Computed values

Experimentally, unstrained TiO2 (I41/amd) has a band gap of 3.31 eV (powder, diffuse reflectance). When anatase (titania) ((100) biaxial strain, ε_∥ = -3%, ε_⊥ = 0) is calculated with HSEsol, the computed band gap is 3.60 eV.
When thallium hexachlorostannate (space group Fm-3m) ((001) biaxial strain, ε_∥ = -3.6%, ε_⊥ = 0) is calculated with PBEsol0, the computed band gap is 4.14 eV.
When Li2PbHfSe4 (space group Pmm2) is calculated with HSE06@PBE, the computed band gap is 1.12 eV.
Experiment gives LaCuOS (P4/nmm) a band gap of 3.14 eV (tetragonal layered LaCuOS-type, powder, optical absorption edge). When lanthanum copper oxysulfide (space group P4/nmm) is calculated with GW (G0W0@PBE), the computed band gap is 2.50 eV.